DFT results

With DFT-LDA, we obtain for Mg$_2$ScZn (F-43m) a volume of 18 Å³/atom.
Calculations on BeZnS$_2$ (Pmn2$_1$) with GGA-PBEsol yield an energy of formation of -0.9 eV/atom.
Calculations on RbInPH (P63mc) with GGA-PBEsol (remark: without LO-TO splitting) yield a top optical phonon of 1500 cm-1.
With BLYP, we obtain for MoAu (Cmme) a volume of 18 Å³/atom.
Calculations on A15 V$_3$Al (-0.75% uniaxial strain along [110]) with DFT-LDA yield a density of states within about 0.2 eV of the Fermi level of 1.585 states/eV per atom and a largest spin moment on one atom of 0.000 μB.
Calculations on RbInAsH (P3m1) with PBEsol+D3 yield a computed band gap of 0.6 eV.
Calculations on Mg2ZrIn (P4/mmm) with SOGGA11 (remark: without LO-TO splitting) yield a top optical phonon of 247 cm-1.
Calculations on Ti$_3$Mo$_3$N$_4$ (P4mm) with PET-OMat-S (machine-learned potential) yield a lowest optical phonon at the zone centre (negative if imaginary) of 73.47 cm⁻¹.
With r2SCAN+rVV10, we obtain for ordered PtSSe$_{0.5}$Te$_{0.5}$ (P3m1) an energy of formation of -0.4 eV/atom.
Calculations on WGeSi (I4mm) with rev-vdW-DF2 yield a volume of 15 Å³/atom.
Calculations on Cu$_4$Ni (C2/m) with DFT-LDA yield a density of states within about 0.2 eV of the Fermi level of 0.405 states/eV per atom.
With HISS, we obtain for SrTbZn2Ga2 (P-3m1) a computed band gap of 0.0 eV.
With SevenNet-l3i5 (machine-learned potential), we obtain for MoFe$_2$ScN (P4/mmm) (remark: not the ground state) an elastic constant C44 of 30.89 GPa, a Poisson's ratio (Hill average) of 0.378, a longitudinal speed of sound in a polycrystal of 5.730 km/s, a transverse speed of sound in a polycrystal of 2.537 km/s and an elastic Debye temperature of 368.9 K.
Calculations on Pt3Cu2Ge (Cmmm) with HSE yield a lowest optical phonon at the zone centre (negative if imaginary) of 49.19 cm⁻¹.
Calculations on ordered Cs$_{0.5}$K$_{0.5}$InO (Cm) with DFT-LDA (remark: without LO-TO splitting) yield a top optical phonon of 393 cm-1.
Calculations on LaCuAl$_2$Ga (I4mm) (-3% biaxial strain in the (001) plane) with PBEsol+D3(BJ) yield a volume of 18 Å³/atom.
Calculations on 3R-MoS$_2$ (R3m) (+3% uniaxial strain along [11-20], other dimensions held) with GFN1-xTB (tight binding) (remark: doubtful: it relaxed to a cell whose proportions differ from the given one's by over 8%; without LO-TO splitting) yield a top optical phonon of 393 cm-1. In the lab, unstrained MoS2 (P63/mmc) shows a highest zone-centre phonon of 470 cm⁻¹ (300 K, infrared reflectivity).
With AM05, we obtain for LiLaPtSn (F-43m) a volume of 20 Å³/atom.
Calculations on Rb$_2$Pt$_3$Te$_4$ (Fmmm) with GGA-PBEsol yield a bulk modulus of 19 GPa.
Calculations on Cu$_2$Al (P2$_1$/m) with GGA-PBEsol yield a volume of 12 Å³/atom.
With GGA-PBEsol, we obtain for ordered Y$_2$As$_{0.5}$Sb$_{0.5}$Bi (P2/m) a bulk modulus of 66 GPa.
Calculations on La$_3$N$_2$S (P-3m1) with GGA-PBEsol (remark: without LO-TO splitting) yield a top optical phonon of 369 cm-1.
With DFT-LDA, we obtain for Li$_2$HfCl$_6$ (P-31m) a volume of 20 Å³/atom.
With r²SCAN, we obtain for Mg3CdS4 (Cmmm) an energy of formation of -1.4 eV/atom.
Calculations on ordered Cs$_{1.5}$Rb$_{0.5}$Te (P-4m2) (-1.5% biaxial strain in the (001) plane) with PET-OMat-S (machine-learned potential) (remark: without LO-TO splitting) yield a top optical phonon of 76 cm-1.
With HSE, we obtain for InAl3P3As (Pmm2) (on the lattice of GaAl3P3As) a computed smallest direct gap of 2.139 eV.
Calculations on ordered Sn$_{0.25}$Ge$_{0.25}$Si$_{0.5}$O$_2$ (Immm) with DFT-LDA yield an energy of formation of -2.5 eV/atom.
Calculations on Sc2InAlN4 (C2/m) with PET-OMat-S (machine-learned potential) (remark: without LO-TO splitting) yield a top optical phonon of 630 cm-1.
Calculations on SrGaAlTe2S2 (Pnc2) with r2SCAN+D3(BJ)-ATM yield a mean electronic relative permittivity of 5.669 and a long-wavelength refractive index (mean over directions) of 2.381.
With r²SCAN, we obtain for WPt$_5$ (P-62m) a lattice constant a of 4.815 Å, a lattice constant c of 4.561 Å, a density of 21.02 g/cm³, a mean distance to the nearest neighbour of 2.753 Å, a shortest distance from Pt to its first shell of neighbours of 2.730 Å and a longest distance from Pt to its first shell of neighbours of 2.805 Å.
Calculations on Sb$_2$Ti$_4$O$_{11}$ (C2/m) with GGA-PBEsol yield a mean electronic relative permittivity of 6.818 and a long-wavelength refractive index (mean over directions) of 2.611.
Calculations on PtCo3Al4 (P4/mmm) with GGA-PBEsol yield an elastic constant C33 of 267.9 GPa, an elastic constant C44 of 122.8 GPa, a Poisson's ratio (Hill average) of 0.267, a longitudinal speed of sound in a polycrystal of 6.420 km/s, a transverse speed of sound in a polycrystal of 3.618 km/s and an elastic Debye temperature of 523.1 K.